{"compound": "trigonal Nb₃VN₄(112̄0)", "space_group": "P3m1", "system": "film thickness 4.7 Å", "method": "HSE12+SOC", "remark": "doubtful", "CBM depth below vacuum [eV]": 3.13}
{"compound": "tetragonal HfNiSi₂", "space_group": "P4/nmm", "method": "PET-OMat-S (machine-learned potential)", "E_form [eV per atom]": -0.63}
{"compound": "monoclinic CsAsH₂(010)", "space_group": "Cm", "system": "film thickness 5.9 Å", "method": "PBEsol", "CBM depth below vacuum [eV]": 1.64}
{"compound": "K2LiHgF6", "space_group": "Fm-3m", "method": "LDA", "density of states within about 0.4 eV of the Fermi energy [states/eV per atom]": 0.447, "modulus of rigidity (Hill average) [GPa]": 24.15, "isotropic Young's modulus in the Voigt–Reuss–Hill (VRH) scheme [GPa]": 64.40, "elastic modulus C11 [GPa]": 107.7, "elastic modulus C12 [GPa]": 42.72, "elastic modulus C44 [GPa]": 19.78}
{"compound": "tetragonal Cu₃Ge(100)", "space_group": "I4/mmm", "system": "film thickness 7.3 Å", "method": "HISS", "calculated Eg [eV]": 0.00}
{"compound": "monoclinic Ge₃Si₂", "space_group": "C2/c", "system": "neutral V_{Ge} (site 3 of 3), 50-atom cell, Ge-rich growth conditions", "method": "MACE-MPA-0 (machine-learned potential)", "formation energy [eV]": 2.28}
{"compound": "rock salt PuBi", "observed": "ordered moment = 0.5 μB (for Pu)", "method": "HSE06", "density of states within about 0.4 eV of the Fermi energy [states/eV per atom]": 1.385, "degree of spin polarisation around EF [%]": 80.26, "largest local spin magnetic moment μ_spin [μB]": 5.121}
{"compound": "monoclinic Sr₂Zr₃O₈(110)", "space_group": "C2/m", "system": "film thickness 5.6 Å", "method": "r2SCAN+D3(BJ)", "CBM depth below vacuum [eV]": 1.67}
{"compound": "chalcopyrite MgGeP₂", "system": "Cd_{Ge}, 1/8 substitution", "method": "SCAN", "remark": "doubtful: it includes the strain energy of another functional's geometry", "energy of substitution [eV]": 2.12}
{"compound": "triclinic Ga₄Al₃As₇", "space_group": "P1", "system": "neutral As_{Ga} (site 2 of 2), supercell size: 42 atoms", "method": "r2SCAN", "average nearest-neighbor outward relaxation at the defect site [angstrom]": 0.141, "displacement d_max of the most displaced host atom [angstrom]": 0.152}
{"compound": "HfTaB4", "space_group": "P6/mmm", "system": "(11-20) surface, 7.8 Å film", "method": "PBEsol", "electron work function [eV]": 4.93}
{"compound": "rhombohedral Cs₂RbK₂LiBi₂", "space_group": "R3m", "method": "PBEsol", "polycrystalline transverse sound velocity [km/s]": 1.181, "ΘD (elastic) [K]": 112.8}
{"compound": "tetragonal Ti₃MoCu₂", "space_group": "P4/mmm", "method": "LDA", "density of states within about 0.4 eV of the Fermi energy [states/eV per atom]": 1.098}
{"compound": "SrAuBi", "space_group": "F-43m", "system": "neutral Sr vacancy, 24-atom cell, from the pure elements", "method": "HSE06", "remark": "doubtful: it includes the strain energy of another functional's geometry", "formation energy [eV]": 3.01}
{"compound": "rhombohedral PbSnO₃(112̄0)", "space_group": "R3̄", "system": "film thickness 5.5 Å", "method": "r2SCAN", "ionization potential (IP) [eV]": 6.49}
{"compound": "orthorhombic CaMg₂Rh(010)", "space_group": "Pnma", "system": "film thickness 7.8 Å", "method": "HSE06", "density of states within about 0.2 eV of the Fermi energy [states/eV per atom]": 0.397}
{"compound": "tetragonal Rh₈Al", "space_group": "I4/mmm", "method": "PBEsol", "bulk modulus B [GPa]": 270}
{"compound": "MgCd4SeTe4", "space_group": "Cm", "system": "(010) surface, 4.5 Å film", "method": "TM", "remark": "doubtful: it includes the strain energy of another functional's geometry", "surface formation energy [J/m2]": 0.29}
{"compound": "Sc4Ru3Ga", "space_group": "R-3m", "system": "(10-10) surface, 5.2 Å film", "method": "r2SCAN", "surface formation energy [J/m2]": 2.00}
{"compound": "tetragonal Fe₂Pt₂Ni₃(101)", "space_group": "I4/mmm", "system": "film thickness 7.8 Å", "method": "BEEF-vdW", "electron work function [eV]": 4.85}
{"compound": "In5Al3P7Sb", "space_group": "Pm", "system": "N substituting for P (site 7 of 7), 1 in 14", "method": "WC", "remark": "doubtful: it includes the strain energy of another functional's geometry", "energy of substitution [eV]": 0.77}
{"compound": "orthorhombic Ti₄CN₃", "space_group": "Cmmm", "system": "F_{N} (site 1 of 2), 16.7% F-doped", "method": "PBEsol+U", "density of states within about 0.4 eV of the Fermi energy [states/eV per atom]": 0.363}
{"compound": "trigonal MgCdSSe", "space_group": "P3m1", "system": "Sb_{S} (site 3 of 3), 1/9 substitution", "method": "PBEsol", "energy of substitution [eV]": 3.50}
{"compound": "orthorhombic K₃F₂Br(100)", "space_group": "Immm", "system": "film thickness 10.7 Å", "method": "HSE06", "surface formation energy [J/m2]": 0.28}